Simulation summary

Q: What does BEEF-vdW give for Rh₂Sb [Fm3̄m, cubic]?
A: The volume is 18.6 Å3/atom.
Measurements on Rh2Sb (Pnma) find a volume of 15.89 Å³/atom (diffraction).

Q: What does PBEsol give for BaNa₂Y [P4/mmm, tetragonal] (at the lattice parameters of BaCa₂Y)?
A: The in-plane ρλ product is 15.09 10⁻¹⁶ Ω m² and the ρλ along the c-axis is 18.60 10⁻¹⁶ Ω m².

Q: What does PBEsol give for NOV [P2₁/c, monoclinic]?
A: The volume is 8.8 Å3/atom.

Task: estimate the TM result for CsLiMgS₂ [I4̄m2, tetragonal].
Answer: E_form -1.48 eV atom⁻¹

Task: estimate the PBEsol result for F₆Ga₂MoNa [Fm3̄m, cubic].
Answer: E_form -1.97 eV atom⁻¹

Task: estimate the TASK result for gamma-triphosphorus pentanitride (at 8 gigapascals).
Answer: theoretical Eg (direct) 4.510 eV

Task: estimate the PET-OMat-S (machine-learned potential) result for HfIr₄TiZn₂ [P4/mmm, tetragonal].
Answer: elastic stiffness coefficient c44 120.1 GPa, Hill-averaged Poisson ratio 0.315, speed of sound (longitudinal, polycrystalline) 4.607 km s⁻¹, speed of sound (shear waves, polycrystal) 2.393 km s⁻¹ and θD^el 322.8 K

Task: estimate the r2SCAN result for cristobalite-type germanium dioxide [P4₁2₁2, tetragonal].
Answer: lattice parameter a 4.983 Å, c-axis length 7.114 Å, density 3.935 g/cm3 and average nearest-neighbor distance 1.744 Å
As measured, GeO2 (P41212) has a = 4.99, c = 7.06 Å (α-cristobalite type). As measured, GeO2 (tetragonal, P42/mnm) has a density of 6.24 g/cm³.

Task: estimate the PBEsol+SOC result for Cl₃FRb₂V [Immm, orthorhombic] (+2.4% uniaxial strain parallel to [001]) (remark: not the ground state).
Answer: max. atomic spin moment ms 2.619 μ_B and largest single-atom μ_orb (magnitude) 0.050 μ_B

Q: What does PBEsol give for orthorhombic lanthanum tantalate (remark: without LO-TO splitting)?
A: The highest Γ-point phonon frequency is 820 1/cm.
In experiments on LaTaO4 (P21/c), the highest zone-centre phonon is 832 cm⁻¹ (polycrystal, 97.5% dense, infrared reflectivity fit).

Q: What does PBEsol give for Pb₅S₄Se [C2/m, monoclinic]?
A: The softest optical mode frequency at q = 0 (negative if unstable) is 41.76 1/cm.

Task: estimate the r2SCAN result for HfS [I41md] (-3% biaxial strain in the (001) plane, other dimensions held).
Answer: average nearest-neighbor distance 2.539 Å, d_min(Hf–first shell) 2.539 Å and maximum first-shell Hf–neighbour separation r_max 2.558 Å

Q: What does HSE06 give for AgCuIn₂S₂Se₂ [P1, triclinic]?
A: The average electron effective mass is 0.12 m_0.

Task: estimate the HSE06 result for CaO₈W₂Zn [I4̄, tetragonal].
Answer: frequency of the highest optical mode at Γ in the computed cell 941.3 1/cm

Q: What does r2SCAN give for Ca2PtSe [R-3m]?
A: The density is 5.771 g/cm3, the average nearest-neighbor distance is 2.940 Å, the lattice parameter a is 4.141 Å, the c-axis length is 20.59 Å and the mean Ca-site bond distance (CN = 6) is 2.943 Å.

Task: estimate the HSE03 result for NiAgCu3 [R3m] (remark: doubtful).
Answer: volume 13.2 Å3/atom